GGA-PBE gives monoclinic LuVO₄ (lutetium vanadium oxide) (space group P2₁) (remark: doubtful) an electron effective mass of 2.21 electron masses.
MACE-MPA-0 (machine-learned potential) predicts that trigonal MgCu₂SiSe₄ (space group P3̄m1) has a shear modulus (Hill average) of 12.37 GPa, a Young's modulus (Hill average) of 34.01 GPa, an elastic constant C11 of 49.88 GPa, an elastic constant C12 of 24.29 GPa, an elastic constant C13 of 37.23 GPa and an elastic constant C33 of 179.1 GPa.
MACE-MPA-0 (machine-learned potential) gives cubic intermetallic Ag₃Hg (space group Pm3̄m) a shear modulus (Hill average) of 19.98 GPa, a Young's modulus (Hill average) of 55.01 GPa, an elastic constant C11 of 88.89 GPa, an elastic constant C12 of 66.78 GPa, an elastic constant C44 of 29.69 GPa and a Poisson's ratio (Hill average) of 0.376.
HSE gives an atomically thin sheet of GeSc₂Se₄ (remark: doubtful) an electron affinity of 4.68 eV.
MACE-MPA-0 (machine-learned potential) gives Sc2GaAlO6 (space group Cm) (-0.5% uniaxial strain along [100]) a volume of 11.0 Å³ per atom.
PET-OMat-S (machine-learned potential) predicts that monoclinic NbMo₅N₆ (niobium molybdenum nitride) (space group C2/m) (remark: without LO-TO splitting) has a highest zone-center phonon of 588 cm⁻¹.
GGA-PBEsol gives monoclinic In₂GaAlO₆ (indium gallium aluminum oxide) (space group Cm) (under biaxial strain of -2.4% in the (100) plane) (remark: doubtful) a hole mass (harmonic mean over directions) of 1.649 m_e.
GGA-PBEsol predicts that trigonal Ga₃Al₃N₄As₂ (space group P3m1) has a volume of 14.2 Å³ per atom.
r²SCAN predicts that tetragonal In₂AlSb₃ (indium aluminum antimonide) (space group I4̄m2) (under biaxial strain of -0.5% in the (001) plane) (remark: without LO-TO splitting) has a highest zone-center phonon of 312 cm⁻¹.
MACE-MPA-0 (machine-learned potential) predicts that rhombohedral VTiCSi (space group R3m) has a lowest optical phonon at the zone centre (negative if imaginary) of 159.8 cm⁻¹.
GGA-PBEsol predicts that paraelectric NbLiO₃ (under uniaxial strain of +3% in the [11̄00] direction) (remark: doubtful) has a hole mass (harmonic mean over directions) of 1.911 m_e.
rigid-ion Morse (force field) predicts that monoclinic GeSi₂O₆ (space group C2) (under biaxial strain of +2.4% in the (010) plane) has an energy relative to the unstrained cell of 4.153 meV/atom and a mean in-plane stress, positive in tension of 1.964 GPa.
DFT-LDA gives a sheet of TaO2 a computed band gap of 0.00 eV.
PET-OMAD-S (machine-learned potential) gives tetragonal InBAs₂ (space group P4̄m2) ((001) plane strained biaxially by +4.5%, remaining dimensions unchanged) a lowest optical phonon at the zone centre (negative if imaginary) of 86.08 cm⁻¹.
GGA-PBE predicts that BaSrCoNiO5 (space group Pmmm) (-4.5% biaxial strain in the (100) plane) has a volume of 12.5 Å³ per atom.
MS2 gives tetragonal ZrTi₂N₃ (zirconium titanium nitride) (space group I4/mmm) (-4.5% axial strain along [100] at fixed cross-section) a computed band gap of 0.00 eV.
GGA-PBEsol predicts that rock-salt KI (at p = 4.5 GPa) has a hole mass (harmonic mean over directions) of 0.718 m_e.
PET-MAD-S 1.6+D3(BJ) (machine-learned potential) gives tetragonal Ru₂Si₃ (under uniaxial strain of -1.5% in the [001] direction) an energy relative to the unstrained cell of 2.427 meV/atom and a uniaxial stress, positive in tension of -3.720 GPa.
GGA-PBE predicts that L10 PdFe (space group P4/mmm) has a volume of 13.9 Å³ per atom.
PBE+D3 predicts that monoclinic AgCuSnSe₃ (silver copper tin selenide) (space group Cm) (under uniaxial strain of +1.5% in the [100] direction) has an energy relative to the unstrained cell of 1.063 meV/atom and a uniaxial stress, positive in tension of 0.910 GPa.
GGA-PBE predicts that orthorhombic intermetallic CsNaCd₈Bi₆ (space group Pmmm) (under biaxial strain of -0.75% in the (001) plane) has a lattice constant a of 4.872 Å, a lattice constant b of 9.708 Å, a lattice constant c of 11.31 Å, a density of 7.167 g/cm³, a mean distance to the nearest neighbour of 3.135 Å and a shortest distance from Cs to its first shell of neighbours of 3.991 Å.
HSE06@PBE predicts that hexagonal LiSnN (lithium tin nitride) (space group P6₃mc) has a computed smallest direct gap of 2.324 eV.
PBE+U gives Li5NiSi2O8 (space group C2) a formation energy of -2.51 eV per atom.
PET-OMat-S (machine-learned potential) gives rhombohedral LaNi₂Si (lanthanum nickel silicide) (space group R3̄m) a volume of 17.5 Å³ per atom. Experiment gives it a volume of 17.63 Å³/atom (293 K, diffraction).
CHGNet 0.3.0 (machine-learned potential) predicts that rhombohedral KRbCo₂O₃ (potassium rubidium cobalt oxide) (space group R3̄m) (remark: not the ground state; without LO-TO splitting) has a highest zone-center phonon of 956 cm⁻¹.
TPSS gives tetragonal PbCdH₄ (lead cadmium hydride) (space group P4/mmm) a density of states within about 0.2 eV of the Fermi level of 0.083 states/eV per atom.
GGA-PBEsol gives cubic CuCs₂AsCl₆ (space group Fm3̄m) a formation energy of -1.37 eV per atom.
revTPSS gives trigonal Ge₇C (space group P3m1) (under biaxial strain of +0.8% in the (0001) plane) (remark: doubtful: the k-mesh, or the interpolation on it, may be too coarse) a density of states within about 0.2 eV of the Fermi level of 0.094 states/eV per atom.
CHGNet 0.3.0 (machine-learned potential) gives rhombohedral TiBaO₃ (space group R3m) an energy relative to the Amm2 structure of 1.50 meV/atom.
GGA-PBEsol predicts that tetragonal La₂RuFeSi₂ (lanthanum ruthenium iron silicide) (space group P4̄m2) has a computed band gap of 0.00 eV.
GW (G₀W₀@PBE) gives trigonal Mo₂SeTe₃ (space group P3m1) (under biaxial strain of -0.5% in the (0001) plane) a computed band gap of 1.00 eV.
GGA-PBE predicts that cubic SnSiO₄ (space group F4̄3m) has a formation energy of -1.81 eV per atom.